Computed values

MACE-MPA-0 (machine-learned potential) predicts that rhombohedral LaAlO3 (under uniaxial strain of +0.75% in the [11-20] direction) has an energy relative to the unstrained structure of 0.479 meV atom⁻¹ and a tension-positive uniaxial stress of 1.808 GPa. PET-OMAD-S (machine-learned potential) gives CsSn2PCl6 (space group P4/mmm) a bulk modulus B_0 of 27 GPa. Experiment gives TlAlO2 (R-3m) a volume of 14.90 Å³/atom (diffraction). PBEsol predicts that TlAlO2 (space group Fd-3m) has a V/N of 16.0 Å³/atom. PET-OMat-S (machine-learned potential) predicts that Cd3MnO4 (space group Pm-3m) (under uniaxial strain of -4.5% in the [001] direction) has a V/N of 13.1 Å³/atom. r2SCAN predicts that PbZrCl6 (space group Pmma) (remark: doubtful) has an electronic DOS in a window of about ±0.4 eV centered on the Fermi energy of 0.311 states/eV per atom. PET-OMat-S+D3(BJ) (machine-learned potential) predicts that BiSb3Te6 (space group R3m) (+1.5% biaxial strain in the (0001) plane) has a V/N of 32.7 Å³/atom. PBEsol gives Ba2TiVS6 (space group P-3m1) (+0.75% biaxial strain parallel to (11-20)) (remark: doubtful) an electronic DOS in a window of about ±0.2 eV centered on the Fermi energy of 0.296 states/eV per atom. PET-OMat-S (machine-learned potential) predicts that Li2GaScO4 (space group C2/m) (remark: without LO-TO splitting) has an ω_max(Γ) of 563 cm^-1. SevenNet-0 (machine-learned potential) gives InAlAsBi (space group Pm) (cell parameters taken from InAlAsSb) (remark: without LO-TO splitting) an ω_max(Γ) of 309 cm^-1. PBEsol gives a 2D sheet of SnSSe (+2% equibiaxial in-plane strain) a min. optical phonon freq. at Γ (imag. as negative) of 131.9 cm^-1. PBEsol gives Cd3MgTe4 (space group Cmmm) a density of 6.742 g/cm^3, a mean nearest-neighbour (NN) spacing of 2.984 angstrom, a lattice parameter a of 8.475 angstrom, a cell length b of 11.98 angstrom, a c lattice constant of 4.229 angstrom and a mean Te-site bond distance (CN = 6) of 2.994 angstrom. PW91 predicts that Gd2O3 (space group P-3m1) (on the lattice of La2O3) has a net magnetization of 2.80 μ_B/atom. In the lab, unstrained CdTe (F-43m) shows a highest zone-centre phonon of 141 cm⁻¹ (Raman scattering). SevenNet-0 (machine-learned potential) gives hexagonal CdTe (+1% biaxial strain in (0001), no Poisson relaxation) (remark: without LO-TO splitting) an ω_max(Γ) of 125 cm^-1. vdW-DF-C09 predicts that Ba2ZrSnO6 (space group P4/mmm) (remark: doubtful) has an orientationally averaged effective hole mass (harmonic average) of 1.361 mₑ. PBE predicts that Hf3TiO8 (space group Cmmm) (remark: doubtful) has an orientationally averaged effective hole mass (harmonic average) of 0.680 mₑ. Measurements on unstrained LaCo5 (P6/mmm) find an ordered moment of 1.6 μB (for Co, 293 K, time-of-flight neutron powder diffraction). PBE predicts that CaCu5-type LaCo5 (+1.6% biaxial strain parallel to (11-20)) has an electronic DOS in a window of about ±0.2 eV centered on the Fermi energy of 1.490 states/eV per atom, an electron spin polarization in an energy window around E_F of -79.10 % and a largest local magnetic moment (spin contribution) of 1.474 μB. Measurements on unstrained ZrSb2 (Pnnm) find a volume of 24.13 Å³/atom (diffraction). PBE gives ZrSb2 (space group Fddd) (-0.75% biaxial strain parallel to (100)) a V/N of 23.3 Å³/atom. RPBE gives Fe3PdN (space group Pm-3m) a bulk modulus B_0 of 191 GPa. optB88-vdW predicts that AlB3N2Sb2 (space group Pmm2) has an electronic DOS in a window of about ±0.2 eV centered on the Fermi energy of 0.094 states/eV per atom. LDA predicts that Bi4Se3Te3 (space group Cm) has a V/N of 29.7 Å³/atom. PET-OMat-S (machine-learned potential) predicts that Nb2AlC MAX phase (space group P63/mmc) (+1.5% biaxial strain parallel to (0001)) has a V/N of 15.1 Å³/atom. PBEsol predicts that CuScSSe (space group Pmm2) has a static relative permittivity of 12.1. PBE+D3(BJ) gives Bi2SbTe3 (space group P3m1) (under uniaxial strain of +1.2% in the [1-100] direction) a lattice parameter a of 4.418 angstrom, a c lattice constant of 23.56 angstrom, a density of 7.749 g/cm^3, a mean nearest-neighbour (NN) spacing of 3.077 angstrom, a shortest Te nearest-neighbour distance of 3.017 angstrom and a longest center-to-vertex distance in the Te coordination polyhedron of 3.423 angstrom. In experiments on MgWO4 (P2/c), the formation enthalpy is -345.2 kcal/mol (298 K). r2SCAN predicts that MgWO4 (space group I41/amd) has a ΔH_f of -2.52 eV/atom. Experimentally, Y2O3 (Ia-3) has a shear modulus of 67 GPa. Experimentally, Y2O3 (cubic, Ia-3) has a Young's modulus of 179 GPa (ceramic). PBEsol gives A-type Y2O3 (space group P-3m1) an isotropic shear modulus μ (Hill approximation) of 51.42 GPa, a Hill Young's modulus E_H of 138.6 GPa, an elastic constant C11 of 259.2 GPa, an elastic constant C12 of 149.5 GPa and an elastic constant C13 of 101.3 GPa. In experiments on Al0.75Ga0.25N (alloy, wurtzite, P63mc), the band gap is 5.25 eV (film, 300 K, deep-UV photoluminescence). HSE06@PBE predicts that GaAl3N4 (space group Pm) has a calculated energy band gap of 4.90 eV. PBEsol predicts that a 2D sheet of PbSeO3 (-0.75% equibiaxial in-plane strain) has a conduction band minimum below the vacuum level of 2.21 eV. r2SCAN gives LiFeCO4 (space group Pnma) a net magnetization of 0.00 μ_B/atom. LAK gives CuPb2Sn2 (space group Ccc2) an electronic DOS in a window of about ±0.2 eV centered on the Fermi energy of 0.492 states/eV per atom. LDA gives Zn6WO8 (space group Fm-3m) (under 6 GPa pressure) a V/N of 10.0 Å³/atom. r2SCAN gives Ti (space group Im-3m) an electronic DOS in a window of about ±0.2 eV centered on the Fermi energy of 2.214 states/eV per atom, a Fermi velocity averaged over the Fermi surface of 2.962 10⁵ m/s and a structural energy difference ΔE relative to the fcc phase of 66.60 meV atom⁻¹. PBEsol predicts that Mn2NiLiSb2 (space group R3m) has a ΔH_f of 0.01 eV/atom.